At the HSE level, LaIrSbO$_{6}$ (P312) shows a net spin moment of 0.11 μB/atom. According to GGA-PBEsol, VFe5 (Cmmm) (remark: doubtful) has a net spin moment of 1.53 μB/atom. At the GGA-PBEsol level, Co$_{10}$CuNi (Cm) shows a net spin moment of 1.34 μB/atom. At the HISS level, HgCoC$_{4}$N$_{4}$Se$_{4}$ (I$\bar{4}$) shows a net spin moment of 0.21 μB/atom. At the r2SCAN-L level, Ni$_{5}$LiP (P4/mmm) (uniaxial [110] strain of +3%) shows a net spin moment of 0.13 μB/atom. At the N12 level, full-Heusler LuNi$_{2}$Sn (using the UNi$_{2}$Sn cell parameters) shows a net spin moment of 0.00 μB/atom. According to HSE, Mo$_{3}$PbO$_{8}$ (Immm) has a net spin moment of 0.33 μB/atom. At the MS0 level, MnRuSe2 (P-4m2) (remark: doubtful) shows a net spin moment of 0.57 μB/atom. According to revTPSS, Mn3Fe2Pd (P3m1) (on the lattice of Mn3Fe2Ni) (remark: doubtful: a control may not isolate what it is meant to, or may not be quite as described) has a net spin moment of 2.41 μB/atom. According to BEEF-vdW, cubic perovskite SrFeO$_{3}$ (Pm$\bar{3}$m) has a net spin moment of 0.70 μB/atom. Experiment gives it a saturation moment per atom of 0.7 μB (in a saturating field, 4 K, pulsed-field magnetization along [111]). According to GGA-PBEsol, TaFeB (Cmcm) (at 8 GPa) has a net spin moment of 0.62 μB/atom. At the mBEEF level, CsPuCO$_{5}$ (P6$_{3}$/mmc) shows a net spin moment of 0.38 μB/atom. At the SOGGA level, Mo$_{3}$Se$_{4}$ (R$\bar{3}$m) (remark: not the ground state; doubtful: a missing or small moment may come from starting with too little spin, or none) shows a net spin moment of 0.25 μB/atom. At the GGA-PBEsol level, Sr$_{3}$MnN$_{3}$ (P6$_{3}$/m) (+1% biaxial (0001) strain at constant perpendicular cell length) shows a net spin moment of 0.16 μB/atom. At the GAM level, Fe$_{3}$NiSi$_{4}$ (R3) (P = 5 GPa) shows a net spin moment of 0.28 μB/atom. At the PBEsol+SOC level, Cu2NiMoO6 (R3) shows a net spin moment of 0.35 μB/atom.